DFT-PBE run on In2GaAlO6 [P-6m2], ε_[0001] = +0.8%, uniaxial finished: lowest ω_opt(Γ) (< 0 if imaginary) = 84.54 cm^-1, mean high-frequency relative permittivity = 4.301, long-wavelength index of refraction (isotropic average) = 2.074
DFT-PBEsol run on Li6CO [P-6m2] finished: average volume per atom = 9.8 Å³ per atom
DFT (LDA) run on cubic TaN finished: DOS within ~0.2 eV of EF = 0.384 states/eV per atom, mean carrier speed at the Fermi energy = 9.836 10⁵ m/s
SevenNet-l3i5+D3(BJ) (machine-learned potential) run on Li6NBr3 [C2/m] finished: total energy with respect to the I4/m structure = 5.99 meV atom⁻¹
DFT-PBEsol run on Co3NiCu3Ag [P-6m2] finished: average volume per atom = 11.6 Å³ per atom
rVV10 run on ZrHf2SSe5 [P3m1], +1% uniaxial strain along [0001] (remark: without LO-TO splitting) finished: top zone-centre optical mode = 287 cm^-1
rev-vdW-DF2 run on AgCuIn [Cm] finished: calculated E_gap = 0.00 eV
DFT-r2SCAN run on ordered Sn0.25Si0.75 [P3m1], at 3 GPa finished: average volume per atom = 22.7 Å³ per atom
DFT-PBEsol run on Y2InN3 [P-3m1] (remark: without LO-TO splitting) finished: top zone-centre optical mode = 561 cm^-1
DFT-PBE run on MgZnSe2 [P3m1], +2.4% biaxial strain in the (0001) plane finished: lowest ω_opt(Γ) (< 0 if imaginary) = 57.23 cm^-1, mean high-frequency relative permittivity = 5.949
DFT-PBEsol run on wurtzite InN [P63mc] finished: C44 = 47.91 GPa, Poisson's ratio from the Hill-averaged bulk and shear moduli = 0.324, Vickers hardness (empirical model) = 8.151 GPa, polycrystalline longitudinal sound velocity = 5.482 km/s, isotropic aggregate VS = 2.795 km/s, elastic Debye temperature θD = 374.1 K; vs expt.: nanoindentation hardness 8.8 GPa (295 K, nanoindentation on the basal faces), Debye temperature 660 K (calorimetric, fit over narrow temperature range, heat capacity Debye fit); InN (P63mc): C44 55 GPa (film, grazing-incidence inelastic x-ray scattering)
DFT-PBEsol run on Mn2O3 [R-3c], ISPIN = 1 finished: a-axis lattice constant = 4.546 Å, unit cell dimension c = 14.05 Å, crystallographic density Dx = 6.254 g/cc, average nearest-neighbour interatomic distance = 1.854 Å; vs expt.: Mn2O3 (bixbyite, Tl2O3 type, Ia-3): density 5.032 g/cm³ (298 K, X-ray density)
SevenNet-0 (machine-learned potential) run on Sr3Hf2TiO9 [P-3m1] (remark: without LO-TO splitting) finished: top zone-centre optical mode = 827 cm^-1
rigid-ion Morse (force field) run on rhombohedral BaTiO3 [R3m], -1.2% biaxial strain in the (0001) plane (remark: doubtful) finished: strain-induced change in total energy = 4.535 meV atom⁻¹, mean biaxial stress (tension positive) = -4.818 GPa
DFT-PBEsol run on YMnCo [Imma] finished: calculated E_gap = 0.00 eV
revPBE run on MgZnSSe [R3m] finished: average volume per atom = 19.1 Å³ per atom
PBE+D3(BJ) run on ordered P2Se0.5S2.5 [Cm], at 1 GPa finished: longest Se–X distance (X = first-shell neighbor) = 2.462 Å, dilatation ΔV/V = -3.750 %
DFT (LDA) run on ordered NaCl0.5I0.5 [R-3m] finished: crystallographic density Dx = 3.403 g/cc, average nearest-neighbour interatomic distance = 2.882 Å, a-axis lattice constant = 4.163 Å, unit cell dimension c = 20.32 Å, mean Na-site bond distance (CN = 6) = 2.946 Å
PET-OMat-S+D3(BJ) (machine-learned potential) run on CsReN2F2 [C2/c], ε_[100] = -1%, uniaxial finished: strain-induced change in total energy = 0.035 meV atom⁻¹, tension-positive uniaxial stress = -0.202 GPa
DFT-PBEsol run on MgCdSSe [P3m1] (remark: without LO-TO splitting) finished: top zone-centre optical mode = 331 cm^-1
DFT-PBEsol run on Y3NTe3 [P-62m] finished: average volume per atom = 27.2 Å³ per atom
DFT-PBE run on Mn3PtRu2Sb3 [P3m1] finished: DOS within ~0.2 eV of EF = 0.660 states/eV per atom, spin polarization near the Fermi level = -3.17 %, largest single-site spin moment (m_max) = 3.477 Bohr magnetons
DFT-r2SCAN run on Zr3Cd [Pm-3m], same cell size and shape as Zr3Al finished: DOS within ~0.2 eV of EF = 0.828 states/eV per atom, mean carrier speed at the Fermi energy = 3.130 10⁵ m/s
PET-OMat-S (machine-learned potential) run on HfSn3O8 [Immm] finished: average volume per atom = 12.7 Å³ per atom